Calculated properties

* Ag3In (space group P-3m1), under biaxial strain of +1.2% in the (0001) plane: PBEsol DOS near EF (about ±0.2 eV) 0.270 states/eV per atom, ⟨vF⟩ 11.41 10⁵ m/s, strain energy Es 2.679 meV per atom, ⟨σ∥⟩ (tension positive) 1.853 GPa
* zeta′-Au5Sn: LAK DOS near EF (about ±0.2 eV) 0.247 states/eV per atom
* shandite Co3S2Sn2: PBEsol DOS near EF (about ±0.2 eV) 0.482 states/eV per atom, DOS spin polarization near EF 40.31 %, largest atomic spin magnetic moment 0.325 μB [measured: ordered moment = 0.3 μB (rhombohedral shandite, for Co, earlier transport measurements as cited)]
* CoCu2Ni3Sn2 (space group Pm), under biaxial strain of +1.6% in the (010) plane: PBEsol DOS near EF (about ±0.2 eV) 0.730 states/eV per atom, DOS spin polarization near EF -14.14 %, strain energy Es 5.021 meV per atom, ⟨σ∥⟩ (tension positive) 3.855 GPa
* Se2Zn (space group P6_3/mmc): PBE+D3(BJ) (remark: doubtful) DOS near EF (about ±0.2 eV) 0.700 states/eV per atom
* Cr2MoN4Nb (space group P3m1), +1.5% equibiaxial strain in (0001), other strain components zero: vdW-DF-C09 DOS near EF (about ±0.2 eV) 0.506 states/eV per atom
* AlCNb2 MAX phase: r²SCAN+rVV10 DOS near EF (about ±0.2 eV) 0.378 states/eV per atom
* Ge7Pb (space group P3m1), +2.4% axial strain in the [1-100] direction: GFN1-xTB (tight binding) DOS near EF (about ±0.2 eV) 0.115 states/eV per atom, strain energy Es 2.633 meV per atom, uniaxial stress σ (positive in tension) 1.436 GPa
* Co5Fe3 (space group Pmm2), -1.5% axial strain in the [001] direction: PBE DOS near EF (about ±0.2 eV) 0.879 states/eV per atom, DOS spin polarization near EF -65.05 %, largest atomic spin magnetic moment 2.735 μB, strain energy Es 2.170 meV per atom, uniaxial stress σ (positive in tension) -3.776 GPa
* B2CdSbSc6 (space group P4/mmm), keeping the Sc6InB2Sb lattice: PBE DOS near EF (about ±0.2 eV) 0.765 states/eV per atom
* MoSnTe6Ti (space group Cm), under biaxial strain of +0.5% in the (001) plane: LDA DOS near EF (about ±0.2 eV) 0.518 states/eV per atom
* rock-salt SbY, keeping the YBi lattice: AM05 DOS near EF (about ±0.2 eV) 0.146 states/eV per atom, G_VRH 34.03 GPa, modulus of elasticity (Hill average) 83.84 GPa, elastic modulus C11 126.3 GPa, elastic modulus C12 15.05 GPa, elastic modulus C44 24.21 GPa
* Pb2Si3 (space group Cm): PBEsol (remark: doubtful) DOS near EF (about ±0.2 eV) 0.081 states/eV per atom
* C5Hf2NbTi2 (space group Imm2), +2% equibiaxial strain in (001), other strain components zero: r2SCAN DOS near EF (about ±0.2 eV) 0.202 states/eV per atom, strain energy Es 17.87 meV per atom, ⟨σ∥⟩ (tension positive) 12.21 GPa
* Al2CoMo (space group P4/mmm): AM05 DOS near EF (about ±0.2 eV) 0.650 states/eV per atom, ⟨vF⟩ 3.756 10⁵ m/s
* HfGe (space group Fm-3m): PBEsol DOS near EF (about ±0.2 eV) 0.271 states/eV per atom, ⟨vF⟩ 4.694 10⁵ m/s, G_VRH 50.82 GPa, modulus of elasticity (Hill average) 134.4 GPa, elastic modulus C11 301.9 GPa, elastic modulus C12 37.75 GPa